At the rev-vdW-DF2 level, B3GaN4 (Imm2) shows a volume of 10.5 Å³ per atom.
At the DFT (PBEsol) level, Pd2Cu2Sn (C2/m) (+3% biaxial strain in the (001) plane) shows a volume of 14.7 Å³ per atom.
At the DFT (r2SCAN) level, Rb2GeClBr5 (I4mm) (+2.4% biaxial strain in the (001) plane) shows a volume of 32.6 Å³ per atom.
At the DFT (r2SCAN) level, Cu2ZnHfS4 (copper zinc hafnium sulfide) (I-4) shows a volume of 19.7 Å³ per atom.
According to PET-OMat-S (machine-learned potential), intermetallic Au3Li4 (Immm) has a volume of 15.3 Å³ per atom.
According to MACE-MPA-0 (machine-learned potential), intermetallic Ag4In3 (I4mm) (remark: doubtful: it relaxed to a cell whose proportions differ from the given one's by over 8%) has a volume of 21.1 Å³ per atom.
According to DFT (r2SCAN), intermetallic Ni3In (Pm-3m) (treated as non-magnetic) has a volume of 12.6 Å³ per atom.
At the PET-MAD-S 1.6 (machine-learned potential) level, β-Ga2Se3 (Cc) (+1% uniaxial strain along [001]) shows a volume of 25.3 Å³ per atom. In experiments on unstrained Ga2Se3 (Cc), the volume is 24.56 Å³/atom (diffraction).
According to r²SCAN+D3(BJ), C18H12P4 (P-1) has a volume of 12.6 Å³ per atom.
At the DFT (PBEsol) level, Hf9Ta2NbO3 (P-3m1) (-0.75% uniaxial strain along [0001]) shows a volume of 16.9 Å³ per atom.
According to HSE06+D3, BF2 (P2_1/c) (under 0.5 GPa pressure) has a volume of 13.1 Å³ per atom. Measurements on BF2 (P21/c) at ambient pressure find a volume of 14.07 Å³/atom (diffraction).
According to DFT (r2SCAN), K6Fe2O5 (potassium iron oxide) (Cm) has a volume of 19.8 Å³ per atom.